First-principles data

* SrSi7P10 (P1): r2SCAN shear modulus 36 GPa, Young's modulus 90 GPa
* NaGdCu2F8 (I422): r²SCAN+U shear modulus 32 GPa, Young's modulus 84 GPa
* wurtzite magnesium telluride: r²SCAN+rVV10 shear modulus 13 GPa, Young's modulus 34 GPa
* CuAlSnSe4 (I-4): r2SCAN shear modulus 23 GPa, Young's modulus 57 GPa
* SrScSi4N7 (P6_3mc): r2SCAN shear modulus 132 GPa, Young's modulus 324 GPa
* beta-potassium silanide: r²SCAN+rVV10 shear modulus 11 GPa, Young's modulus 26 GPa
* beta-yttrium disilicate: r2SCAN shear modulus 62 GPa, Young's modulus 164 GPa [observed: shear modulus = 65 GPa, Young's modulus = 170 GPa]
* HfTa3Si2 (Fmm2): r2SCAN shear modulus 130 GPa, Young's modulus 322 GPa
* Rh8Pd (I4/mmm): r2SCAN shear modulus 145 GPa, Young's modulus 368 GPa
* BaNi2F6 (P-31m): r²SCAN+U shear modulus 24 GPa, Young's modulus 64 GPa
* EuTl3 (P6_3/mmc): r2SCAN shear modulus 8 GPa, Young's modulus 22 GPa
* copper(II) hypophosphite (Pbca): r²SCAN+rVV10 shear modulus 12 GPa, Young's modulus 32 GPa
* Th2C (R-3m), spin-restricted: r2SCAN shear modulus 26.4 GPa, Young's modulus 69.2 GPa
* MnCo5Al4 (P4/mmm): r2SCAN shear modulus 123 GPa, Young's modulus 301 GPa
* Co2CuGe2 (P3m1): r2SCAN shear modulus 69 GPa, Young's modulus 180 GPa
* Mn2Pd5Zn (Pbam): r2SCAN shear modulus 60 GPa, Young's modulus 160 GPa
* Sr2CuGaO3S (P4/nmm): r2SCAN shear modulus 59 GPa, Young's modulus 148 GPa
* CaAu2Cd5 (Immm): r2SCAN shear modulus 18 GPa, Young's modulus 50 GPa
* TaCoB2 (Pnma): r2SCAN shear modulus 194 GPa, Young's modulus 482 GPa
* LaPd2Ga3 (P6/mmm): r²SCAN+rVV10 shear modulus 54 GPa, Young's modulus 141 GPa
* barium dititanate (Pnma): r²SCAN+U shear modulus 56 GPa, Young's modulus 144 GPa
* Sb2AsSe2 (C2/m): r²SCAN+rVV10 shear modulus 19 GPa, Young's modulus 49 GPa
* cobalt blue (CoAl2O4): r2SCAN shear modulus 99 GPa, Young's modulus 256 GPa [observed: Young's modulus = 285 GPa (ceramic, 298 K, extrapolated to zero porosity)]
* Rb2Ba2O3 (R-3m): r2SCAN shear modulus 11 GPa, Young's modulus 26 GPa